Calculated properties

r2SCAN predicts that BaPbGe2O6 [P4/mmm] has a volume of 11.7 Å³/atom.
SevenNet-l3i5 (machine-learned potential) predicts that Pr₂TiAlO₆ [R3̄, No. 148] (uniaxial strain ε = +0.5% along [0001]) has a volume of 11.7 Å³/atom.
PBE predicts that W2Mo5N7 [P-6m2] (-0.75% biaxial strain in the (0001) plane) has a volume of 10.2 Å³/atom.
LDA predicts that wurtzite CdS [P63mc] (+1.2% biaxial strain in the (0001) plane) has a volume of 24.1 Å³/atom. When unstrained CdS (P63mc) is measured, the volume is 25.12 Å³/atom (diffraction).
PBEsol gives ordered Mg₀.₅Zn₀.₅S₀.₂₅Te₀.₇₅ [Pmm2, No. 25] a volume of 27.9 Å³/atom.
PBE gives In5PAs2Sb2 [R3m] (at 1 GPa) a volume of 30.9 Å³/atom.
PBE gives In₆GaAs₇ [R3m, No. 160] (biaxial ε_∥ = +1%, (0001) plane) a volume of 29.2 Å³/atom.
PET-OMAD-S (machine-learned potential) predicts that ordered In₀.₅Ga₀.₂₅Al₀.₂₅Sb [Pmm2, No. 25] has a volume of 31.6 Å³/atom.
PBEsol gives ordered HfSn₀.₂₅Ge₀.₂₅Si₀.₅O₄ [P4̄m2, No. 115] (uniaxial strain ε = +0.8% along [001]) a volume of 11.5 Å³/atom.
SevenNet-l3i5 (machine-learned potential) gives rocksalt tantalum carbide [Fm3̄m, No. 225] a volume of 11.2 Å³/atom. Experiment gives it a volume of 11.04 Å³/atom (diffraction).
rev-vdW-DF2 predicts that Hf3SSe5 [R3] (+1% biaxial strain in the (0001) plane) has a volume of 24.8 Å³/atom.
GFN1-xTB (tight binding) predicts that beta-tin silicon [I4₁/amd, No. 141] (biaxial ε_∥ = +2%, (001) plane) has a volume of 17.0 Å³/atom. As measured, unstrained Si (Fd-3m) has a volume of 20.02 Å³/atom (diffraction).
PBE+D3 gives AlPS₂Te₂ [C2, No. 5] (biaxial ε_∥ = -1.5%, (001) plane) a volume of 29.9 Å³/atom.
LDA gives SnSi₂ [I4̄m2, No. 119] (biaxial ε_∥ = -2.25%, (001) plane) a volume of 23.0 Å³/atom.
PBEsol gives hexagonal La2O3 [P-3m1] a volume of 16.0 Å³/atom. Measurements on La2O3 (Ia-3) find a volume of 18.62 Å³/atom (diffraction).
MACE-MPA-0 (machine-learned potential) predicts that LaYNb₂O₈ [C2, No. 5] has a volume of 13.6 Å³/atom.
PBE gives orthorhombic strontium stannate [Pnma, No. 62] (uniaxial strain ε = +1% along [010]) a volume of 13.8 Å³/atom. Experimentally, unstrained SrSnO3 (Pnma) has a volume of 13.13 Å³/atom (diffraction).
Stillinger-Weber (force field) gives ordered ZnS₀.₅Se₀.₅ [P3m1, No. 156] a volume of 21.4 Å³/atom.
PET-OMat-S (machine-learned potential) predicts that ordered TiSi₀.₇₅Ge₀.₂₅ [P2/m, No. 10] has a volume of 15.1 Å³/atom.
LDA gives ordered RbBr₀.₅I₀.₅ [P4/mmm, No. 123] a volume of 33.9 Å³/atom.
SevenNet-0 (machine-learned potential) predicts that Hf₂TiVO₈ [Cm, No. 8] has a volume of 13.4 Å³/atom.
AM05 gives Ca6BiSbN2 [Fm-3m] a volume of 22.6 Å³/atom.
PBE gives ordered Cs₀.₂₅K₀.₇₅Cl [R3̄m, No. 166] (uniaxial strain ε = -0.8% along [112̄0]) a volume of 35.1 Å³/atom.
PBE+D3(BJ) gives ordered WSnS₁.₅Se₂.₅ [P3m1, No. 156] (external pressure of 6 GPa) a volume of 19.2 Å³/atom.
LDA gives ordered MgGe₀.₅Si₀.₅N₂ [P2₁, No. 4] a volume of 11.0 Å³/atom.
PBEsol predicts that MoRe₆Co [P6̄m2, No. 187] has a volume of 14.1 Å³/atom.
rev-vdW-DF2 gives W2Ti2S7Se [Cm] a volume of 18.8 Å³/atom.
MACE-MPA-0 (machine-learned potential) predicts that SnHfSi₂O₈ [P2/m, No. 10] (Pm configuration, 67% heteroatomic pairs) has a volume of 10.2 Å³/atom.
PBE+D4 gives ordered GaP₀.₅Sb₀.₅ [P4̄m2, No. 115] (biaxial ε_∥ = +1.5%, (001) plane) a volume of 24.6 Å³/atom.
PBEsol gives KBe₂BO₃F₂ [R32, No. 155] (uniaxial strain ε = +1.6% along [112̄0]) a volume of 11.9 Å³/atom. In the lab, unstrained KBe2BO3F2 (R32) shows a volume of 11.78 Å³/atom (diffraction).
PBE+D3(BJ) gives WReS₂Se₂ [P6̄m2, No. 187] a volume of 18.8 Å³/atom.
PBE predicts that Nb₃AsP₂ [Cm, No. 8] (Cm configuration, 25% heteroatomic pairs) has a volume of 16.7 Å³/atom.